Simulation summary

ordered Hf0.75Zr0.25O2 (P-42m), uniaxial strain ε = -3% along [001]
functional: HSE06@PBE
computed band gap: 6.10 eV

SiO2 (Ima2), +0.5% isotropic strain within the (001) plane
functional: PBEsol
remark: doubtful
hole mass (harmonic mean over directions): 3.642 m_e

Ag3Cu4Al5 (Cmm2), at 5 GPa
functional: PBEsol
longest distance from Al to its first shell of neighbours: 3.157 Å
change in volume: -3.979 %

Al3AuLa (I4mm)
functional: RPBE
computed band gap: 0.00 eV
measured: band gap = 0 eV (a metal, no gap)

ferroelectric NbLiO3 (R3c), uniaxial strain ε = -1% along [11-20]
functional: LDA
computed smallest direct gap: 3.406 eV
measured: unstrained NbLiO3 (R3c): smallest direct gap = 3.8 eV (single crystal, optical absorption)

NiAs-type CrTe (P6_3/mmc)
functional: MACE-MPA-0 (machine-learned potential)
volume: 23.3 Å³ per atom
measured: volume = 21.31 Å³/atom (diffraction)

GeSe, two-dimensional structure, uniaxial ΔL/L0 = +1.6% along the in-plane direction orthogonal to a shortest lattice vector
functional: HSE06@PBE
remark: doubtful
ionization potential: 6.49 eV

ZrGeTe4 (Cmc2_1), uniaxial strain ε = -1.2% along [001]
functional: PBE+D3(BJ)
volume: 27.9 Å³ per atom
measured: unstrained ZrGeTe4 (Cmc21): volume = 29.04 Å³/atom (150 K, diffraction)

Ga3NAs2 (Imm2)
functional: r2SCAN
density of states within about 0.2 eV of the Fermi level: 0.013 states/eV per atom

AlIn2As3 (I-4m2)
functional: PBE+D3(BJ)
elastic Debye temperature: 271.1 K

Ni3AgCu2Sn2 (Pmm2), +1.2% biaxial strain in the (001) plane
functional: PBE
volume: 14.6 Å³ per atom

CdS (P6_3mc)
functional: SevenNet-0+D3(BJ) (machine-learned potential)
volume: 25.3 Å³ per atom
measured: CdS (F-43m): volume = 24.81 Å³/atom (diffraction)

ordered ScIn0.5Ga0.5S3 (R3)
functional: PBEsol
remark: doubtful
hole mass (harmonic mean over directions): 0.736 m_e

ordered Ge0.5Si0.5O2 (P2_1/c), uniaxial strain ε = +1% along [001]
functional: PET-OMAD-S+D3(BJ) (machine-learned potential)
volume: 8.5 Å³ per atom

Hg4S2SeTe (P3m1), P3m1 order with 20% unlike pairs
functional: Stillinger-Weber (force field)
energy relative to the P3m1 order with 40% unlike pairs: -0.041 meV/atom

ordered Ba0.5Sr0.5TiO3 (P4/mmm), uniaxial strain ε = +1% along [110]
functional: PBE
remark: doubtful
hole mass (harmonic mean over directions): 1.193 m_e

diamond-cubic Ge (Fd-3m)
functional: LDA
density of states within about 0.2 eV of the Fermi level: 0.016 states/eV per atom
shear modulus (Hill average): 50.25 GPa
Young's modulus (Hill average): 122.7 GPa
elastic constant C11: 122.4 GPa
elastic constant C12: 48.45 GPa
elastic constant C44: 61.71 GPa
measured: shear modulus = 56.46 GPa, Young's modulus = 130.3 GPa (298 K, quasi-isotropic), C11 = 128.53 GPa (single crystal, 293 K, high purity), C12 = 48.3 GPa (single crystal, 300 K), C44 = 66.7 GPa (300 K)

ordered Ge0.75Si0.25 (P3m1), strained +1.8% in shear between [1-100] and [0001]
functional: PET-OMAD-S (machine-learned potential)
lowest optical phonon at the zone centre (negative if imaginary): 64.19 cm⁻¹

Na3Li3Cl4I2 (P2/m), -1.5% biaxial strain in the (100) plane
functional: PBEsol
hole mass (harmonic mean over directions): 0.606 m_e
energy relative to the unstrained cell: 1.958 meV/atom
mean in-plane stress, positive in tension: -0.772 GPa

Ni4InGaZn2 (Pmmm)
functional: PET-OMat-S (machine-learned potential)
shear modulus (Hill average): 36.08 GPa
Young's modulus (Hill average): 99.57 GPa

FeGaAg2Te4 (I-4), same cell size and shape as Ag2GaAlTe4
functional: LDA
mean distance to the nearest neighbour: 2.585 Å
mean distance from the Fe site to its 4 nearest neighbours: 2.512 Å

L12 SnMg3
functional: r2SCAN
density of states within about 0.2 eV of the Fermi level: 0.372 states/eV per atom
mean Fermi velocity: 9.827 10⁵ m/s

KNaH2S2 (Pm), -0.5% biaxial strain in the (001) plane
functional: r2SCAN
lowest optical phonon at the zone centre (negative if imaginary): 58.92 cm⁻¹
mean electronic relative permittivity: 2.892
long-wavelength refractive index (mean over directions): 1.700

Ag2Li3F5 (Immm), -0.8% isotropic strain within the (001) plane
functional: PBEsol
volume: 10.4 Å³ per atom